CaSrTi₂O₆ in No. 99, (001) in-plane biaxial strain of -1.5% | DFT-PBE | ΔE vs. the undeformed cell 3.003 meV per atom | direction-averaged in-plane stress σ_ip (positive for tension) -2.199 GPa
bismuth telluride, two-dimensional structure | DFT (LDA) | ionization potential (IP) 5.57 eV
PbHgS2 in P3m1 | WC | theoretical band-gap energy 0.63 eV
GeS in Cmcm | LDA (VWN) | theoretical band-gap energy 0.35 eV [expt.: GeS (Pnma): band gap 1.65 eV]
dihafnium sulfide in No. 194, under 8 GPa pressure | PET-MAD-S 1.6 (machine-learned potential) (remark: without LO-TO splitting) | top zone-centre optical mode 344 cm^-1
InGa4AlP6 in R3 | RPBE | theoretical band-gap energy 1.50 eV
LaRuFe2O6 in R3 | SevenNet-l3i5 (machine-learned potential) | single-crystal elastic constant C44 40.61 GPa
body-centered cubic tantalum | AM05+SOC | density of states within about 0.2 eV of the Fermi energy 1.355 states/eV per atom | Fermi velocity averaged over the Fermi surface 5.935 10⁵ m/s
CdSrNF in No. 160 | SevenNet-0 (machine-learned potential) (remark: doubtful: it relaxed to a cell whose proportions differ from the given one's by over 8%) | average volume per atom 19.4 Å³ per atom
Fe2CoPdNi4 in Pmmm | PET-OMat-S (machine-learned potential) | Voigt–Reuss–Hill shear modulus 86.53 GPa | Hill Young's modulus E_H 222.3 GPa
lanthanum dititanate pyrochlore, (001) in-plane biaxial strain of +2% | DFT-r2SCAN (remark: without LO-TO splitting) | top zone-centre optical mode 711 cm^-1
Ca2SeSO6 in Pmn21 | PET-OMat-S+D3(BJ) (machine-learned potential) | average volume per atom 14.2 Å³ per atom
In₃As₂Sb in No. 119 | PET-MAD-S 1.6 (machine-learned potential) | average volume per atom 30.5 Å³ per atom
D022 TaGa₃ | DFT-PBEsol | average volume per atom 15.4 Å³ per atom [expt.: volume 16.05 Å³/atom (diffraction)]
Na₂Cl₃ in No. 167 | DFT-PBEsol | E_form -1.41 eV per atom
Ag12Sn3Sb in Pmm2, -4.5% uniaxial strain along [100] | DFT-r2SCAN | cell length a 4.584 Å | lattice parameter b 6.207 Å | c 10.59 Å | theoretical density 9.770 g/cm3 | avg. NN distance r_NN 2.886 Å | minimum distance from Ag to its nearest neighbors 2.867 Å
Pb2SnHfO6 in R3m, -4.5% uniaxial strain along [11-20] | DFT-PBE | ΔE vs. the undeformed cell 17.94 meV per atom | stress along the uniaxial loading direction (positive for tension) -8.641 GPa
SnSi₃C₄ in No. 156 | HSEsol | theoretical direct band gap 3.518 eV
As₄SeS in No. 7 | DFT-r2SCAN (remark: doubtful: it includes the strain energy of another functional's geometry) | E_form 0.10 eV per atom
In7AlP3Sb5 in P3m1, +0.8% biaxial strain in the (0001) plane | vdW-DF2 | average volume per atom 35.7 Å³ per atom
A15 V₃Al, spin polarisation off | DFT-PBE | average volume per atom 13.9 Å³ per atom
PbCdSe₂ in No. 8, same cell size and shape as PbZnSe₂ | r2SCAN+rVV10 | m_e* 0.32 m_0
HfSnS₂Se₂ in No. 6, under 4 GPa pressure | rev-vdW-DF2 | average volume per atom 22.5 Å³ per atom
orthorhombic LaTiO3 in Pnma | DFT (LDA) | average volume per atom 11.7 Å³ per atom [expt.: volume 12.52 Å³/atom (diffraction)]
PdAuAg6In4 in Cm | DFT-PBEsol | E_form -0.14 eV per atom
MgZn2S2Se in Imm2 | HSE06@PBE | theoretical band-gap energy 3.15 eV
FeCo₂Ni₄Au in No. 25 | WC | density of states within about 0.2 eV of the Fermi energy 1.002 states/eV per atom | electron spin polarization in an energy window around E_F -67.49 % | maximum spin magnetic moment on a single atom 2.679 Bohr magnetons
IrCoSi2 in P4/mmm | DFT-PBEsol | min. optical phonon freq. at Γ (imag. as negative) 87.50 cm^-1
rutile hafnia | WC | average volume per atom 12.5 Å³ per atom [expt.: HfO2 (P21/c): volume 11.53 Å³/atom (diffraction)]
Mg5CdO6 in C2/m, +1.5% biaxial strain in the (001) plane | DFT-PBEsol | m_e* 0.31 m_0
La₃Ni₃Si₇ in No. 38 | DFT-PBE | average volume per atom 17.6 Å³ per atom
CdMgSSe in No. 156 | DFT-PBEsol | average volume per atom 25.3 Å³ per atom